Computed values

hexagonal tungsten silicide [P6222, no. 180], uniaxial [0001] strain of -1% | M06-2X | E_onset (α = 10 μm⁻¹): 3.648 eV | R at 589 nm: 37.20 % | real refractive index (589 nm): 4.127 | extinction coefficient at 589 nm: 0.000 | real refractive index (193 nm): 3.976 | extinction coefficient at 193 nm: 2.256; vs measured: unstrained WSi2 (C11b, I4/mmm): refractive index = 3.793 (single crystal, at 400 nm, in the basal plane, reflectivity and ellipsometry)
InSnBi [Pnma] | r2SCAN | electronic DOS in a window of about ±0.4 eV centered on the Fermi energy: 0.511 states/eV per atom
BaSrRhGe [R3m, no. 160] | PBEsol | electronic DOS in a window of about ±0.2 eV centered on the Fermi energy: 1.099 states/eV per atom
LaVMnP2 [I-4m2, no. 119] | PBEsol+DMFT | theoretical bandgap: 0.00 eV
Nb2MoAl7Co [Cm, no. 8] | r2SCAN | Debye temperature from elastic wave velocities: 521.9 K
Bi2Sb2Te3 [R-3m, no. 166] | LDA | elastic constant C44: 37.46 GPa | Voigt-Reuss-Hill Poisson ratio ν_VRH: 0.262 | speed of sound (longitudinal, polycrystalline): 3.159 km s⁻¹ | polycrystalline shear wave velocity: 1.793 km s⁻¹ | Debye temperature from elastic wave velocities: 186.9 K
Ga4BPAs4 [Imm2, no. 44] | PET-MAD-S 1.6 (machine-learned potential) | Debye temperature from elastic wave velocities: 391.7 K
B2AsBi [R3m], on the lattice of B2AsSb | r2SCAN+SOC (remark: doubtful: the gap is so narrow that the bands may be crossed or inverted) | theoretical direct gap E_g,dir: 0.292 eV
C18H12P4 [P-1, no. 2], 2 GPa | HSE06+D3 | maximum distance from C to its first-shell neighbors: 1.438 Å | volume strain ε_V: -15.65 %
Pb2MnWO6 [P21/c] | TM (remark: not the ground state) | largest local magnetic moment (spin contribution): 4.394 μ_B
CoPtFe6 [P-6m2, no. 187] | HISS (remark: not the ground state) | average volume per atom: 13.9 Å^3/atom
Cs2TiCl2Br4 [I4/mmm] | v2-sregTM (remark: doubtful) | effective mass of electrons: 2.19 m_0
In2AlBN4 [R3m] | HSE06 | theoretical direct gap E_g,dir: 1.745 eV
TlRbLi2Te2 [P4mm, no. 99] | MACE-MPA-0 (machine-learned potential) | average volume per atom: 32.1 Å^3/atom
CrBiO3 [Pm-3m], on the lattice of TiBiO3 | PBEsol | electronic DOS in a window of about ±0.2 eV centered on the Fermi energy: 0.217 states/eV per atom | spin polarisation near the Fermi level: 70.79 % | largest local magnetic moment (spin contribution): 2.345 μ_B; vs measured: unstrained CrBiO3 (C2/c): ordered moment = 2.55 μB (for Cr, by neutron diffraction)
K4Au4SnSi [C2] | PBEsol | E_f: -0.24 eV per atom
Pb3Zn3SeTe5 [P3m1], on the lattice of Cd3Zn3SeTe5 | PBEsol | electronic DOS in a window of about ±0.4 eV centered on the Fermi energy: 0.153 states/eV per atom
Ca2LuRuO6 [C2/m, no. 12] | PBEsol | E_f: -2.54 eV per atom
RhNi6Cu5 [Immm, no. 71] | SevenNet-l3i5 (machine-learned potential) | modulus of rigidity (Hill average): 60.24 GPa | Young's modulus E in the Hill approximation: 161.9 GPa | Voigt-Reuss-Hill Poisson ratio ν_VRH: 0.344 | speed of sound (longitudinal, polycrystalline): 5.214 km s⁻¹ | polycrystalline shear wave velocity: 2.541 km s⁻¹ | Debye temperature from elastic wave velocities: 377.0 K
C4H6Te4 [P21/c, no. 14] | rVV10 (remark: without LO-TO splitting) | top zone-centre optical mode: 3089 cm-1
Ga2Al5P7 [R3m, no. 160] | PBEsol | average volume per atom: 20.4 Å^3/atom
C6H4BClF3PO2 [C2/c] | rVV10 | modulus of rigidity (Hill average): 3.05 GPa | Young's modulus E in the Hill approximation: 8.13 GPa | Voigt-Reuss-Hill Poisson ratio ν_VRH: 0.332
Mg3SSe2 [P3m1, no. 156] | GW (G0W0 from r2SCAN) | theoretical direct gap E_g,dir: 4.469 eV
BaAl2SnO6 [P4/mmm, no. 123], 12 GPa | HSE06 | theoretical direct gap E_g,dir: 1.147 eV
Zr3GeO8 [I-42m, no. 121], 4.5 GPa | LDA | theoretical direct gap E_g,dir: 4.245 eV
WMoPAs3 [Cm, no. 8] | PET-OMat-S (machine-learned potential) | modulus of rigidity (Hill average): 81.33 GPa | Young's modulus E in the Hill approximation: 204.3 GPa | Voigt-Reuss-Hill Poisson ratio ν_VRH: 0.256 | speed of sound (longitudinal, polycrystalline): 5.267 km s⁻¹ | polycrystalline shear wave velocity: 3.016 km s⁻¹ | Debye temperature from elastic wave velocities: 391.2 K
CsSbN2 [Fd-3m, no. 227] | PET-OMat-S (machine-learned potential) | incompressibility: 66 GPa
Cu7In [Fm-3m, no. 225] | PET-OMat-S (machine-learned potential) | incompressibility: 122 GPa
BeTe [F-43m], +2.4% uniaxial strain along [110] | r2SCAN | average volume per atom: 23.0 Å^3/atom
Ni3Pd6Sn2Bi [P3m1] | r2SCAN | electronic DOS in a window of about ±0.4 eV centered on the Fermi energy: 0.629 states/eV per atom
Hf2N2O [C2/m, no. 12], (001)-plane biaxial strain: +1% | PBEsol | effective mass of electrons: 1.15 m_0
Ba2Cu4Sn3Bi [P-4m2, no. 115], (100)-plane biaxial strain: +2% | PBEsol | energy relative to the unstrained structure: 5.624 meV per atom | average in-plane normal stress (+ tensile, − compressive): 1.903 GPa